Task: estimate the DFT (LDA) result for ZrTe3 (space group P21/m).
Answer: volume 27 Å³ per atom
Experiment gives ZrTe3 (P21/m) a volume of 28.95 Å³/atom (293 K, diffraction).

Task: estimate the an independent-particle absorption spectrum (r2SCAN+rVV10, shifted to HSE06's gap) result for InAl₂P₃ (space group #44) (gap: HSE06, wavelength: 589, thickness: 500).
Answer: calculated height of the onset of absorption above the band gap 1.01 eV, spread of the onset of absorption between polarisations 0.15 eV, absorption coefficient at 589 nm 0.00 per μm, limiting solar efficiency of a film 500 nm thick 2.2 %, refractive index at 589 nm 3.02 and birefringence at 589 nm 0.033

Q: What does hybrid DFT (HSE06) give for LiAlO2 (space group I41/amd)?
A: The calculated band gap is 8.1 eV.

Q: What does r2SCAN+rVV10 give for Ba₃SbI₃ (space group #221)?
A: The formation energy is -1.8 eV per atom.

Task: estimate the r2SCAN+rVV10 result for Cs₂PdAu (space group #164).
Answer: least plasma energy over polarisations 0.58 eV, share of sunlight that a flat surface absorbs 65 %, plasmonic quality −ε1/ε2 at 1064 nm 0.00, reflectance at 1064 nm 38 %, transmittance of daylight through a film 10 nm thick 69 % and contrast of the reflectance between polarisations at 1064 nm 45 points

Q: What does DFT (r2SCAN) give for ScTiN2 (space group P4/nmm)?
A: The least plasma energy over polarisations is 1.91 eV, the share of sunlight that a flat surface absorbs is 47 %, the transmittance of daylight through a film 200 nm thick is 1 % and the ratio of the second-greatest to the greatest of the three principal plasma energies is 1.

Q: What does r2SCAN+rVV10 give for rucklidgeite (PbBi2Te4) (space group R-3m)?
A: The static dielectric constant is 89.

Q: What does DFT (r2SCAN) give for LiCaCd (space group #74)?
A: The width of the hyperbolic range of photon energy is 0.00 eV, the chroma C* is 3, the lightness L* is 90, the redness a* is -2, the yellowness b* is 2 and the least plasma energy over polarisations is 4.69 eV.

Task: estimate the DFT-PBEsol result for Ca₃Au₅ (space group #189).
Answer: density 10.35 g/cm³ and states at Fermi level 0.32 per eV per atom

Task: estimate the hybrid DFT (HSE06) result for Sn₂Re₆Se₁₁ (space group #167).
Answer: calculated least direct gap 1.51 eV

Q: What does hybrid DFT (HSE06) give for Cs₇RbTe₂S₁₀ (space group #1)?
A: The calculated least direct gap is 2.24 eV and the calculated band gap with spin-orbit coupling is 2.24 eV.

Q: What does r2SCAN+rVV10 give for NaAuTe₂ (space group #14)?
A: The net magnetic moment is 0.0 μB per atom.